Calculated properties

Crystal, Symmetry, Functional, Result, experiment
NaGdGa6, P4/mmm, MACE-MPA-0 (machine-learned potential), second-order elastic constant C44 25.85 GPa; polycrystalline Poisson's ratio ν (Hill average) 0.266; polycrystalline longitudinal elastic wave velocity vl 3.536 km/s; transverse elastic wave velocity in the polycrystal 1.996 km/s; Debye temperature ΘD from the average sound velocity 245.0 K, -
Ir, -, r2SCAN meta-GGA, second-order elastic constant C44 274.9 GPa; polycrystalline Poisson's ratio ν (Hill average) 0.239; polycrystalline longitudinal elastic wave velocity vl 5.583 km/s; transverse elastic wave velocity in the polycrystal 3.268 km/s; Debye temperature ΘD from the average sound velocity 444.4 K, "C44 = 256 GPa (fcc, 298 K), Poisson's ratio = 0.26 (fcc, 293 K), longitudinal speed of sound = 5380 m/s (fcc, 293 K), transverse speed of sound = 3050 m/s (fcc), Debye temperature = 425 K (A1)"
AlN, -, PET-MAD-S 1.6 (machine-learned potential), second-order elastic constant C44 117.2 GPa; polycrystalline Poisson's ratio ν (Hill average) 0.230; calculated Vickers hardness (empirical relation) 19.16 GPa; polycrystalline longitudinal elastic wave velocity vl 10.52 km/s; transverse elastic wave velocity in the polycrystal 6.229 km/s; Debye temperature ΘD from the average sound velocity 941.0 K, "C44 = 118 GPa (hexagonal, single crystal, 298 K), Poisson's ratio = 0.24 (ceramic, substrate material), Vickers hardness = 1200 kgf/mm² (hexagonal), longitudinal speed of sound = 10.4 km/s, transverse speed of sound = 6.4 km/s (from the single-crystal elastic constants), Debye temperature = 950 K (hexagonal, from elastic constants, from polycrystalline elastic constants)"
In3GaSb2As2, P-4m2, PET-OMAD-S (machine-learned potential), second-order elastic constant C44 30.79 GPa; polycrystalline Poisson's ratio ν (Hill average) 0.294; calculated Vickers hardness (empirical relation) 3.500 GPa; polycrystalline longitudinal elastic wave velocity vl 3.760 km/s; transverse elastic wave velocity in the polycrystal 2.032 km/s; Debye temperature ΘD from the average sound velocity 217.6 K, -
YSi2NbO8, I-4m2, MACE-MPA-0+D3(BJ) (machine-learned potential), second-order elastic constant C44 73.82 GPa; polycrystalline Poisson's ratio ν (Hill average) 0.322; polycrystalline longitudinal elastic wave velocity vl 8.206 km/s; transverse elastic wave velocity in the polycrystal 4.203 km/s; Debye temperature ΘD from the average sound velocity 623.9 K, -
Zr3V2CN4, R-3m, PET-OMat-S (machine-learned potential), second-order elastic constant C44 144.4 GPa; polycrystalline Poisson's ratio ν (Hill average) 0.264; polycrystalline longitudinal elastic wave velocity vl 7.822 km/s; transverse elastic wave velocity in the polycrystal 4.429 km/s; Debye temperature ΘD from the average sound velocity 661.3 K, -
TaW2CN2, P3m1, PET-OMat-S (machine-learned potential), second-order elastic constant C44 159.8 GPa; polycrystalline Poisson's ratio ν (Hill average) 0.267; polycrystalline longitudinal elastic wave velocity vl 6.314 km/s; transverse elastic wave velocity in the polycrystal 3.562 km/s; Debye temperature ΘD from the average sound velocity 535.6 K, -
cuprite Cu2O, -, DFT (PBEsol), second-order elastic constant C44 4.64 GPa; polycrystalline Poisson's ratio ν (Hill average) 0.479; polycrystalline longitudinal elastic wave velocity vl 4.683 km/s, "C44 = 10.9 GPa (cubic), Poisson's ratio = 0.454 (single crystal, ultrasonic), longitudinal speed of sound = 4.5 km/s (single crystal)"
InAlSe3, P63/mmc, PBE+D3(BJ), second-order elastic constant C44 32.37 GPa; polycrystalline Poisson's ratio ν (Hill average) 0.349; polycrystalline longitudinal elastic wave velocity vl 4.249 km/s; transverse elastic wave velocity in the polycrystal 2.047 km/s; Debye temperature ΘD from the average sound velocity 236.4 K, -
rock-salt YSe, -, r2SCAN meta-GGA, second-order elastic constant C44 16.53 GPa; polycrystalline Poisson's ratio ν (Hill average) 0.317; polycrystalline longitudinal elastic wave velocity vl 4.759 km/s; transverse elastic wave velocity in the polycrystal 2.462 km/s; Debye temperature ΘD from the average sound velocity 284.9 K, -
Li2ScTiRh4, R-3m, PET-OMat-S (machine-learned potential), second-order elastic constant C44 51.37 GPa, -
Mg4Ga2O7, P63/mmc, SevenNet-l3i5 (machine-learned potential), second-order elastic constant C44 49.82 GPa; polycrystalline Poisson's ratio ν (Hill average) 0.342; polycrystalline longitudinal elastic wave velocity vl 7.197 km/s; transverse elastic wave velocity in the polycrystal 3.524 km/s; Debye temperature ΘD from the average sound velocity 520.9 K, -
Mn6IrPt, P-6m2, PET-OMat-S (machine-learned potential), second-order elastic constant C44 120.3 GPa, -
MnRh6Co, P-6m2, MACE-MPA-0 (machine-learned potential), second-order elastic constant C44 74.15 GPa; polycrystalline Poisson's ratio ν (Hill average) 0.297; polycrystalline longitudinal elastic wave velocity vl 5.596 km/s; transverse elastic wave velocity in the polycrystal 3.005 km/s; Debye temperature ΘD from the average sound velocity 417.5 K, -
Au, -, DFT (PBE), second-order elastic constant C44 30.47 GPa; polycrystalline Poisson's ratio ν (Hill average) 0.432; polycrystalline longitudinal elastic wave velocity vl 3.094 km/s; transverse elastic wave velocity in the polycrystal 1.071 km/s; Debye temperature ΘD from the average sound velocity 138.8 K, "C44 = 42 GPa (fcc), Poisson's ratio = 0.42 (fcc, as drawn), longitudinal speed of sound = 3240 m/s, or 3.24 km/s (293 K, hard drawn), transverse speed of sound = 1200 m/s (293 K, hard drawn), Debye temperature = 175 K (from electrical resistivity)"
SnSi4C5, I-4m2, PET-OMat-S (machine-learned potential), second-order elastic constant C44 182.0 GPa, -
Pb4SnSe5, I4/mmm, SevenNet-l3i5 (machine-learned potential), second-order elastic constant C44 12.70 GPa; polycrystalline Poisson's ratio ν (Hill average) 0.298; polycrystalline longitudinal elastic wave velocity vl 3.143 km/s; transverse elastic wave velocity in the polycrystal 1.687 km/s; Debye temperature ΘD from the average sound velocity 181.2 K, -
K2BiNbO6, P4/mmm, SevenNet-0 (machine-learned potential), second-order elastic constant C44 61.57 GPa; polycrystalline Poisson's ratio ν (Hill average) 0.209; polycrystalline longitudinal elastic wave velocity vl 6.245 km/s; transverse elastic wave velocity in the polycrystal 3.789 km/s; Debye temperature ΘD from the average sound velocity 511.8 K, -
Fe5Mn4Pt, P4/mmm, PET-OMat-S (machine-learned potential), second-order elastic constant C44 114.2 GPa; polycrystalline Poisson's ratio ν (Hill average) 0.344; polycrystalline longitudinal elastic wave velocity vl 5.051 km/s; transverse elastic wave velocity in the polycrystal 2.460 km/s; Debye temperature ΘD from the average sound velocity 362.0 K, -
TiSiO4, I-4, MACE-MPA-0+D3(BJ) (machine-learned potential), second-order elastic constant C44 3.75 GPa; polycrystalline Poisson's ratio ν (Hill average) 0.207; polycrystalline longitudinal elastic wave velocity vl 3.638 km/s; transverse elastic wave velocity in the polycrystal 2.212 km/s; Debye temperature ΘD from the average sound velocity 278.6 K, -
In2PAs, P3m1, RPBE, second-order elastic constant C44 22.24 GPa; polycrystalline Poisson's ratio ν (Hill average) 0.271; calculated Vickers hardness (empirical relation) 3.986 GPa; polycrystalline longitudinal elastic wave velocity vl 4.202 km/s; transverse elastic wave velocity in the polycrystal 2.357 km/s; Debye temperature ΘD from the average sound velocity 253.3 K, -
TiNbCu4Al2, P4/mmm, PET-OMat-S (machine-learned potential), second-order elastic constant C44 83.31 GPa, -
ScAlO3, R3c, rigid-ion Morse (force field), second-order elastic constant C44 95.67 GPa; polycrystalline Poisson's ratio ν (Hill average) 0.285; polycrystalline longitudinal elastic wave velocity vl 9.434 km/s; transverse elastic wave velocity in the polycrystal 5.174 km/s; Debye temperature ΘD from the average sound velocity 796.1 K, "ScAlO3 (perovskite, Pnma): longitudinal speed of sound = 10.08 km/s (isotropic aggregate), transverse speed of sound = 5.72 km/s (isotropic aggregate)"
Al3As2Sb, I-4m2, PET-MAD-S 1.6 (machine-learned potential), second-order elastic constant C44 46.61 GPa; polycrystalline Poisson's ratio ν (Hill average) 0.258; calculated Vickers hardness (empirical relation) 5.318 GPa; polycrystalline longitudinal elastic wave velocity vl 5.266 km/s; transverse elastic wave velocity in the polycrystal 3.006 km/s; Debye temperature ΘD from the average sound velocity 340.0 K, -